tetragonal Zr2Ga [I4/mcm, No. 140] / r2SCAN+D4 / lattice constant a 6.685 Å / lattice constant c 5.432 Å; vs measured: a = 6.708, c = 5.437 Å (diffraction)